{"formula": "F", "sg": "No. 166", "xc": "rVV10", "volume [Å³/atom]": 13.3}
{"formula": "Ba2V2O7", "sg": "No. 12", "xc": "r2SCAN meta-GGA", "hole mass (harmonic mean over directions) [m_e]": 2.862}
{"formula": "RbBe2F5", "sg": "No. 5", "case": "+4.5% shear strain between [001] and [010]", "xc": "r2SCAN meta-GGA", "mean distance to the nearest neighbour [Å]": 1.676, "shortest distance from Be to its first shell of neighbours [Å]": 1.487, "longest distance from Be to its first shell of neighbours [Å]": 1.579}
{"formula": "Na2CdSnS3Se", "sg": "No. 8", "xc": "HSE06 hybrid DFT", "mean distance from Na to its 4 nearest neighbours [Å]": 2.766}
{"formula": "Mg2TaN3", "sg": "No. 15", "xc": "optB86b-vdW", "calculated band gap [eV]": 1.62}
{"formula": "Zn2HgO3", "sg": "R-3m", "xc": "SevenNet-0 (machine-learned potential)", "bulk modulus [GPa]": 120}
{"formula": "HfSnPtSe3S3", "sg": "No. 1", "xc": "vdW-DF", "volume [Å³/atom]": 26.3}
{"formula": "TiTaC", "sg": "No. 11", "xc": "r2SCAN meta-GGA", "formation energy [eV/atom]": -0.74}
{"formula": "YNi2Zn", "sg": "No. 166", "xc": "HSE06 hybrid DFT", "lowest optical phonon at the zone centre (negative if imaginary) [cm⁻¹]": 115.0}
{"formula": "Sr2MgTe3", "sg": "No. 164", "xc": "HSE06 hybrid DFT", "calculated band gap [eV]": 2.44}
{"formula": "RuNi3Si8", "sg": "No. 221", "case": "+0.8% biaxial strain in the (001) plane", "xc": "MS-B86bl", "density of states within about 0.4 eV of the Fermi level [states/eV per atom]": 0.228}
{"formula": "Cd5Sn3Se8", "sg": "No. 166", "case": "+3% biaxial strain in the (0001) plane", "xc": "HSE06 hybrid DFT", "calculated band gap [eV]": 0.00}
{"formula": "HfGeO4", "sg": "No. 31", "xc": "r2SCAN+D3(BJ)", "remark": "doubtful: it includes the strain energy of another functional's geometry", "formation energy [eV/atom]": -2.76}
{"formula": "ThCdNAs", "sg": "No. 166", "case": "+0.75% uniaxial strain along [11-20]", "xc": "HSE06 hybrid DFT", "volume [Å³/atom]": 20.9}
{"formula": "Ta3MoGe2C2", "sg": "No. 156", "xc": "HSE06 hybrid DFT", "calculated band gap [eV]": 0.00}
{"formula": "Ba2Cu3AgO4", "sg": "No. 12", "xc": "PET-OMat-S (machine-learned potential)", "lowest optical phonon at the zone centre (negative if imaginary) [cm⁻¹]": 31.42}
{"formula": "Ga4TeS3", "sg": "No. 156", "xc": "r2SCAN+D3(BJ)", "remark": "without LO-TO splitting", "highest zone-center phonon frequency [cm-1]": 341}
{"formula": "Rh7Co", "sg": "No. 225", "xc": "SCAN+rVV10", "remark": "not the ground state", "volume [Å³/atom]": 13.3}
{"formula": "Sr2CdPSb", "sg": "No. 36", "xc": "HSE06 hybrid DFT", "calculated band gap [eV]": 1.00}
{"formula": "marcasite FeS2", "sg": "No. 58", "case": "+1.5% biaxial strain in the (001) plane", "xc": "WC", "volume [Å³/atom]": 13.5, "experiment": "unstrained FeS2 (Pnnm): volume = 13.61 Å³/atom (diffraction)"}
{"formula": "TiIr2Sn", "sg": "No. 139", "xc": "r2SCAN+SOC", "volume [Å³/atom]": 15.7}
{"formula": "Mg3Ir2Cu", "sg": "No. 65", "xc": "GGA-PBEsol", "volume [Å³/atom]": 14.7}
{"formula": "ScAlN2", "sg": "R-3m", "case": "at 5 GPa", "xc": "GGA-PBEsol", "lowest optical phonon at the zone centre (negative if imaginary) [cm⁻¹]": 228.8, "mean lattice thermal conductivity at 300 K [W/(m K)]": 33.62, "lattice thermal conductivity across the c axis at 300 K [W/(m K)]": 33.94, "lattice thermal conductivity along the c axis at 300 K [W/(m K)]": 32.99, "mean lattice thermal conductivity at 300 K with a single isotope of each element [W/(m K)]": 33.63}
{"formula": "MgNi2P2", "sg": "No. 139", "xc": "PET-OMat-S (machine-learned potential)", "lowest optical phonon at the zone centre (negative if imaginary) [cm⁻¹]": 128.2}
{"formula": "Zr8TaW", "sg": "No. 2", "xc": "vdW-DF3-opt1", "formation energy [eV/atom]": 0.06}
{"formula": "AlSiP", "sg": "No. 160", "case": "+1.5% biaxial strain in the (11-20) plane", "xc": "PBEsol0", "calculated band gap [eV]": 2.27}
{"formula": "Hf2SiO", "sg": "No. 194", "case": "+1% biaxial strain in the (0001) plane", "xc": "HSE06 hybrid DFT", "lowest optical phonon at the zone centre (negative if imaginary) [cm⁻¹]": 58.99}
{"formula": "α′-Ag3In", "sg": "No. 221", "case": "+3.38% shear strain between [001] and [110]", "xc": "PET-MAD-S 1.6 (machine-learned potential)", "energy relative to the unstrained cell [meV/atom]": 2.109, "shear stress [GPa]": 1.070}
{"formula": "TiMoN", "sg": "No. 129", "case": "on the lattice of HfMoN", "xc": "r2SCAN meta-GGA", "remark": "without LO-TO splitting", "highest zone-center phonon frequency [cm-1]": 527}
{"formula": "InGaY2N4", "sg": "No. 160", "case": "+3.6% uniaxial strain along [11-20], other dimensions held", "xc": "r2SCAN meta-GGA", "remark": "doubtful", "static dielectric constant": 14.7}
{"formula": "Ta2PtPd", "sg": "No. 65", "case": "+1.5% biaxial strain in the (001) plane, other dimensions held", "xc": "r2SCAN meta-GGA", "lowest optical phonon at the zone centre (negative if imaginary) [cm⁻¹]": 56.04}
{"formula": "Y2Mn2CoRuGe4", "sg": "C222", "xc": "MVS", "density of states within about 0.2 eV of the Fermi level [states/eV per atom]": 0.522, "spin polarisation near the Fermi level [%]": -25.16, "largest spin moment on one atom [μB]": 3.576}